Task: estimate the r2SCAN+rVV10 result for triclinic C26H20B2Br2N4O4 [P-1].
Answer: atomic volume 10.3 Å^3/atom

Q: What does r2SCAN give for orthorhombic YCo2SiC [Cmcm]?
A: The atomic volume is 12.9 Å^3/atom.

Q: What does r2SCAN give for Na2Ca2ReO6 [C2/m]?
A: The atomic volume is 14.0 Å^3/atom.

Task: estimate the r2SCAN+rVV10 result for monoclinic C21H17AsO [P2_1].
Answer: atomic volume 9.9 Å^3/atom

Q: What does r2SCAN give for tetragonal Hf2TiAg [P4/mmm]?
A: The atomic volume is 19.5 Å^3/atom.

Task: estimate the r2SCAN+U result for tetragonal NaCu2AcF8 [I422].
Answer: atomic volume 13.9 Å^3/atom

Task: estimate the r2SCAN result for monoclinic NaAuS2 [P2_1/c].
Answer: atomic volume 21.3 Å^3/atom

Q: What does r2SCAN+rVV10 give for monoclinic C3H8NaO6P [P2_1/c]?
A: The atomic volume is 9.1 Å^3/atom.
Experimentally, it has a volume of 9.50 Å³/atom (150 K, diffraction).

Task: estimate the r2SCAN result for triclinic Mn6Ga29 [P-1].
Answer: atomic volume 16.6 Å^3/atom

Task: estimate the r2SCAN result for TaAu [P4/nmm].
Answer: atomic volume 17.6 Å^3/atom

Task: estimate the r2SCAN result for Mo2SiP [Imm2].
Answer: atomic volume 14.7 Å^3/atom

Q: What does r2SCAN give for orthorhombic FeNi14Ir [Amm2]?
A: The atomic volume is 10.9 Å^3/atom.